DFT results

Mn3NiSi4 (R3)
functional: DFT (r2SCAN)
volume: 11 Å³ per atom

cesium lithium aluminum chloride (Cs<sub>2</sub>Li<sub>2</sub>Al<sub>3</sub>Cl<sub>13</sub>) (No. 1)
functional: r2SCAN+rVV10
theoretical least direct gap: 5.74 eV

Tl2AlF4 (I4/mmm)
functional: DFT (r2SCAN)
density: 7.21 g/cm³
energy above competing phases: 137 meV/atom
states at Fermi level: 0.40 per eV per atom

titanium vanadium hydride (TiVH<sub>4</sub>) (No. 166)
functional: DFT (r2SCAN)
net moment: 0.0 μB per atom

strontium manganese palladium oxide (Sr<sub>2</sub>MnPdO<sub>5</sub>) (No. 123)
functional: DFT (r2SCAN)
shear modulus: 62 GPa
Young's modulus: 164 GPa

calcium manganese oxide (CaMn<sub>2</sub>O<sub>4</sub>) (No. 63)
functional: r2SCAN+U+rVV10
density: 4.81 g/cm³
measured: CaMn2O4 (marokite, Pbcm): density = 4.64 g/cm³ (measured specific gravity)

ScNi3Si2 (P6/mmm)
functional: DFT-PBE
energy of formation: -0.7 eV per atom

manganese thorium oxide (MnThO) (No. 11), spin-paired calculation
functional: r2SCAN+rVV10
density: 9.83 g/cm³
cohesive energy: 5.75 eV/atom
states at Fermi level: 0.501 per eV per atom

manganese rhodium germanide (MnRhGe) (No. 46)
functional: DFT-PBE
energy of formation: -0.3 eV per atom

magnesium titanium rhodium boride (MgTiRh<sub>6</sub>B) (No. 216), spin-paired calculation
functional: DFT (r2SCAN)
shear modulus: 106 GPa
Young's modulus: 276 GPa

SrThB<sub>4</sub>C<sub>4</sub> (No. 83), spin-paired calculation
functional: DFT (r2SCAN)
volume: 11 Å³ per atom

rubidium yttrium tungsten oxide (RbYW<sub>2</sub>O<sub>8</sub>) (No. 15)
functional: hybrid DFT (HSE06)
net moment: 0.0 μB per atom

Pt3Al (Pm-3m)
functional: DFT (r2SCAN)
energy of formation: -0.7 eV per atom
measured: Pt3Al (P4/mbm): formation enthalpy = -280 kJ/mol, or -0.7255 eV/atom (quoted from the de Boer 1988 and Pretorius 1991 compilations)

Sc-Ga compound ScGa<sub>2</sub> (No. 191)
functional: DFT-PBE
energy of formation: -0.5 eV per atom

B33 HfPt
functional: DFT-PBE
net moment: 0.0 μB per atom

Sc-Al compound ScAl<sub>2</sub> (No. 191)
functional: DFT (r2SCAN)
density: 3.01 g/cm³
energy above competing phases: 33 meV/atom
cohesive energy: 4.23 eV/atom
states at Fermi level: 0.35 per eV per atom
measured: ScAl2 (Fd-3m): density = 3.017 g/cm³ (X-ray density)

Au-Ti-Al compound Au<sub>2</sub>TiAl (No. 225)
functional: DFT (r2SCAN)
net moment: 0.0 μB per atom

cerium aluminum carbide (Ce<sub>2</sub>Al<sub>9</sub>C<sub>8</sub>) (No. 160)
functional: DFT (r2SCAN)
volume: 12 Å³ per atom

LiSc3Ni2Sb3 (Imm2)
functional: DFT (r2SCAN)
net moment: 0.0 μB per atom

bismuth copper cobalt oxide (Bi<sub>4</sub>CuCoO<sub>8</sub>) (No. 2)
functional: r2SCAN+U
volume: 15 Å³ per atom

Lu-Ni compound Lu<sub>3</sub>Ni<sub>2</sub> (No. 148)
functional: DFT (r2SCAN)
energy of formation: -0.4 eV per atom

ytterbium beryllium germanide (YbBeGe) (No. 129)
functional: DFT (r2SCAN)
bulk modulus: 72 GPa

Au<sub>3</sub>I<sub>2</sub>Cl (No. 67)
functional: rev-vdW-DF2
energy of formation: -0.1 eV per atom

BeCO3 (P63/m)
functional: hybrid DFT (HSE06)
theoretical band gap: 5.8 eV